With PBEsol, we obtain for a (010)-oriented monoclinic PtNiCu6 surface in C2/m (3.6 Å thin film) (remark: doubtful) a N(E) within ~0.2 eV of EF of 0.559 states/eV per atom.

Calculations on Zn-site Sb (next to 4 Te) in monoclinic Hg2Zn2STe3 in Cm (1/8 substitution) with PBEsol yield a computed HOMO-LUMO gap of 0.000 eV.

Calculations on a (010)-oriented orthorhombic BeZn2S3 surface in Imm2 (11.0 Å thin film) with r2SCAN+D3(BJ)-ATM yield a specific surface energy of 0.72 J/m².

Calculations on triclinic Ir4SbAs3Te4 in P1 with LDA (remark: doubtful: it includes the strain energy of another functional's geometry) yield an energy relative to the composition-weighted average of IrAsTe and IrSbTe in their Pca21 forms of 18.64 meV per atom.

Calculations on a neutral vacant I site (5-fold site) in alpha-caesium tetraiodocadmate (28-atom supercell) with PBEsol yield an average nearest-neighbor outward relaxation at the defect site of 1.438 angstrom and a largest displacement of a host atom of 1.448 angstrom.

With PET-OMAD-S (machine-learned potential), we obtain for Cu4Zn2SnPbS8 in Pm a polycrystalline shear wave velocity of 2.279 km/s and a Debye characteristic temperature from elastic data of 281.6 K.

With HISS, we obtain for a sheet of hexagonal molybdenum(IV) telluride in P-6m2 (2-layer-thick film) a computed minimum direct energy gap of 1.467 eV and a harmonic mean of the directional hole effective masses of 0.521 m0. Experiment gives MoTe2 (P63/mmc) a smallest direct gap of 1.06 eV (roughly, as the A exciton's energy, at an unstated temperature, by spectroscopic ellipsometry, on exfoliated multilayer flakes).

Calculations on W-site Sb (next to 1 C and 5 N) in monoclinic NbW3CN3 in Cm (1/9 substitution) with r2SCAN+SOC yield a N(E) within ~0.4 eV of EF of 0.328 states/eV per atom.